r2SCAN+rVV10 run on CsCr3Te3 [P63/m] finished: average volume per atom = 29.4 Å³/atom
r2SCAN meta-GGA run on U2ZrSe3S3 [P-62m] finished: average volume per atom = 21.0 Å³/atom
r2SCAN meta-GGA run on ScCuAg [P4/nmm] finished: average volume per atom = 16.7 Å³/atom
r2SCAN+rVV10 run on CsCl-type sodium fluoride finished: average volume per atom = 10.7 Å³/atom; vs expt.: NaF (Fm-3m): volume = 12.44 Å³/atom (303 K, diffraction)
DFT (PBE) run on CsHgBi [P3121] finished: average volume per atom = 51.3 Å³/atom
r2SCAN meta-GGA run on YCoTe [F-43m] finished: average volume per atom = 20.5 Å³/atom
DFT (PBEsol) run on Sr2Ni2GeN [Immm] finished: average volume per atom = 18.7 Å³/atom
r2SCAN+rVV10 run on BaZn2Sb2 [I4/mmm] finished: average volume per atom = 27.2 Å³/atom